Simulation summary

FePt3 (space group I4/mmm, #139)
functional: DFT-LDA
local orbital moment on the most magnetic species: 0.093 μ_B

Sc2VPO8 (space group Amm2, #38)
functional: SevenNet-0 (machine-learned potential)
G_Hill: 44.60 GPa
VRH Young's modulus: 112.3 GPa
ν (Hill average): 0.259
polycrystalline longitudinal sound velocity: 6.511 km/s
aggregate shear-wave velocity VS: 3.712 km/s
θD from the mean sound velocity: 524.8 K

GeH4 (space group P212121, #19)
functional: RS-DDH
optical absorption threshold at 10 per micron: 9.139 eV
R(589 nm): 4.573 %
optical constant n at 589 nm: 1.544
imaginary refractive index (589 nm): 0.000
optical constant n at 193 nm: 1.721
imaginary refractive index (193 nm): 0.000

ordered KZn0.5Cd0.5As (space group P-4m2, #115)
functional: HSE06 hybrid DFT
formation energy: -0.5 eV/atom

Pt5Ni2Si2Ge2 (space group P3m1, #156)
functional: PET-OMat-S (machine-learned potential)
cell volume per atom: 16 Å3/atom

Hg2MgO3 (space group Cmc21, #36)
functional: SevenNet-l3i5 (machine-learned potential)
cell volume per atom: 16 Å3/atom

NaF5 (space group I41/amd)
functional: optB88-vdW
cell volume per atom: 13 Å3/atom

Nb2Ta3Mo4 (space group P-3m1, #164), on the lattice of Nb2W3Mo4
functional: HISS
DOS within ~0.2 eV of EF: 0.637 states/eV per atom

Ge6Si5C5 (space group Cm, #8), at 4 GPa
functional: SevenNet-0 (machine-learned potential)
cell volume per atom: 14 Å3/atom

ZnHgV2O7 (space group C2, #5), C2 order with 33% unlike pairs
functional: r2SCAN meta-GGA
density ρ: 5.305 g/cm^3
average nearest-neighbor distance: 1.783 Å
lattice parameter a: 10.20 Å
b: 9.011 Å
lattice constant c: 7.121 Å
conventional-cell β: 113.4 °

Zr3GeO8 (space group I-42m), at 1.5 GPa
functional: HSE06 hybrid DFT
volumetric strain: -0.672 %

Cu2ZnSiSe2Te2 (space group C2, #5)
functional: r2SCAN meta-GGA
aggregate shear-wave velocity VS: 2.300 km/s
θD from the mean sound velocity: 266.0 K

Hf2Nb2Ge3 (space group R-3m, #166)
functional: PBEsol+DMFT
largest local d moment surviving at long times in the paramagnet: 0.055 μ_B
maximum instantaneous local moment of a d shell: 1.700 μ_B
QP mass enhancement: 1.067

Ti5In (space group Cmmm, #65), +1.5% uniaxial strain along [010]
functional: DFT (PBEsol)
cell volume per atom: 17 Å3/atom

CoFe2Si (space group Fm-3m)
functional: r2SCAN meta-GGA
remark: doubtful
formation energy: -0.1 eV/atom

CuGaSeTe (space group R3m)
functional: DFT (PBEsol)
formation energy: -0.3 eV/atom

TiNb2Ru4Al (space group R-3m, #166), -1% biaxial strain in the (0001) plane
functional: HSE06 hybrid DFT
calculated electronic band gap: 0.0 eV

Ta2Ir5Mn (space group Amm2, #38)
functional: DFT (PBEsol)
density ρ: 19.80 g/cm^3
average nearest-neighbor distance: 2.689 Å
lattice parameter a: 4.430 Å
b: 5.503 Å
lattice constant c: 9.481 Å
mean bond length between the Mn site and its 12 nearest neighbours: 2.727 Å

PbBiSbB2O7 (space group R3, #146)
functional: MACE-MPA-0 (machine-learned potential)
remark: without LO-TO splitting
ω_max(Γ): 896 cm⁻¹

Sn2ZrS6, sheet
functional: r2SCAN meta-GGA
average nearest-neighbor distance: 2.565 Å
thickness t measured between outermost atomic centres: 2.942 Å
lattice parameter a: 3.672 Å
b: 19.22 Å
mean bond length between the Zr site and its 6 nearest neighbours: 2.584 Å

LaMn2 (space group Fd-3m, #227)
functional: r²SCAN+SOC
remark: not the ground state
magnetization M: 2.1 μB/atom

UPdSb2 (space group P4/nmm, #129)
functional: DFT (PBEsol)
remark: not the ground state
formation energy: -0.4 eV/atom

Na4LiI5 (space group R-3m), -2% biaxial strain in the (11-20) plane
functional: HSE06 hybrid DFT
lattice parameter a: 4.463 Å
lattice constant c: 54.54 Å
density ρ: 3.811 g/cm^3
average nearest-neighbor distance: 3.112 Å
shortest bond length from Na to its first coordination sphere: 3.168 Å
longest Na–X distance (X = first-shell neighbor): 3.223 Å

ScPt5Ga2 (space group I4/mmm)
functional: PET-OMAD-S (machine-learned potential)
remark: without LO-TO splitting
ω_max(Γ): 246 cm⁻¹

Pt3Al (space group Cmmm, #65)
functional: DFT-LDA
DOS within ~0.2 eV of EF: 0.479 states/eV per atom
⟨vF⟩: 4.724 10⁵ m/s

TiCo4Al3 (space group I4/mmm, #139), at 9 GPa
functional: LAK
magnetization M: 0.2 μB/atom

TiAlO3 (space group R-3)
functional: DFT (PBEsol)
cell volume per atom: 9 Å3/atom

Cu2TiS2Te (space group Imm2, #44)
functional: mBEEF
remark: doubtful
me*: 2.87 m₀

C16H24Cl2N2O4 (space group P-1, #2)
functional: HSE06+D3
lattice parameter a: 5.205 Å
b: 8.727 Å
density ρ: 1.508 g/cm^3
average nearest-neighbor distance: 1.149 Å
shortest bond length from O to its first coordination sphere: 1.240 Å
longest O–X distance (X = first-shell neighbor): 1.256 Å
measured: a = 5.124, b = 8.706, c = 10.451 Å (on the paper's own axes)

SrYAuS3 (space group C2/m, #12)
functional: vdW-DF3-opt2
formation energy: -1.7 eV/atom

CaMgAg2Au3 (space group C2, #5)
functional: r2SCAN meta-GGA
formation energy: -0.5 eV/atom

Sn4HfS4Se6 (space group P3m1)
functional: r²SCAN+D3(BJ)
calculated minimum direct energy gap: 1.388 eV